formula, space group, system, experiment, theory, remark, highest zone-center phonon [cm-1]
zinc blende cadmium telluride, F-43m, -0.75% biaxial strain in the (001) plane, unstrained CdTe (F-43m): highest zone-centre phonon = 141 cm⁻¹ (Raman scattering), r2SCAN, without LO-TO splitting, 139
ordered InP0.5As0.5, Pmn21, -, -, GFN1-xTB (tight binding), without LO-TO splitting, 338
ordered In0.5Ga0.5S, -, "sheet, -2% biaxial strain in its plane", -, PET-MAD-S 1.6 (machine-learned potential), without LO-TO splitting, 346
chlorargyrite (silver chloride), -, -, "highest zone-centre phonon = 119 cm⁻¹ (25 K, far-infrared reflection)", PBE, without LO-TO splitting, 93
ScGa2AlN4, P3m1, -, -, PET-OMAD-S (machine-learned potential), without LO-TO splitting, 760
beta-tin, -, -, "highest zone-centre phonon = 125.1 cm⁻¹ (beta-Sn, body-centred tetragonal, 300 K, Raman scattering)", MACE-MPA-0 (machine-learned potential), without LO-TO splitting, 109
AlCOW, P3m1, -, -, PBEsol, without LO-TO splitting, 858
ordered Si1.5Ge0.5C, I-4m2, -, -, PET-MAD-S 1.6 (machine-learned potential), without LO-TO splitting, 727
O3Te3W2, Cmm2, -, -, PET-MAD-S 1.6 (machine-learned potential), doubtful: it relaxed to a cell whose proportions differ from the given one's by over 8%; without LO-TO splitting, 1001
indium gallium phosphide (InGa2P3), Imm2, at 2 GPa, -, PBEsol, without LO-TO splitting, 386
ordered Ga0.5Al0.5P, P3m1, -, -, PBE, without LO-TO splitting, 425
In3P2As, Imm2, -, -, PBE, without LO-TO splitting, 309
yttrium thallium oxide (YTlO3), R32, on the lattice of YInO3, -, PBE, without LO-TO splitting, 580
zirconium silicate (ZrSiO4), P21/c, -, "ZrSiO4 (zircon, tetragonal, I41/amd): highest zone-centre phonon = 1008 cm⁻¹ (Raman spectroscopy)", PBEsol, without LO-TO splitting, 832
zirconium nitride (ZrN), P63/mmc, +0.5% uniaxial strain along [0001], -, rev-vdW-DF2, without LO-TO splitting, 623
Ta6GaPb, Pm-3, -, -, PET-OMat-S (machine-learned potential), without LO-TO splitting, 205
tetragonal NbRu, -, -, -, PET-OMat-S (machine-learned potential), without LO-TO splitting, 148
tungsten trioxide (WO3), P4/nmm, -3% biaxial strain in the (001) plane, -, r2SCAN, without LO-TO splitting, 1146
CKPTi2, P4mm, -2.25% biaxial strain in the (110) plane, -, PBEsol, without LO-TO splitting, 617
iron cobalt fluoride (FeCoF4), Cmmm, -, -, SevenNet-0 (machine-learned potential), without LO-TO splitting, 454
intermetallic ScAuZn, P63/mmc, -, -, PET-MAD-S 1.6 (machine-learned potential), without LO-TO splitting, 259
intermetallic PdAg4Cd2Au, R-3m, -, -, MACE-MPA-0 (machine-learned potential), without LO-TO splitting, 139
zinc blende aluminum arsenide, F-43m, -2% biaxial strain in the (001) plane, "unstrained AlAs (zinc blende, F-43m): highest zone-centre phonon = 363 cm⁻¹ (Raman)", PBE+D3, without LO-TO splitting, 369
strontium gallium tin hydride (SrGaSnH), P3m1, on the lattice of SrGaGeH, -, PET-OMAD-S (machine-learned potential), without LO-TO splitting, 1201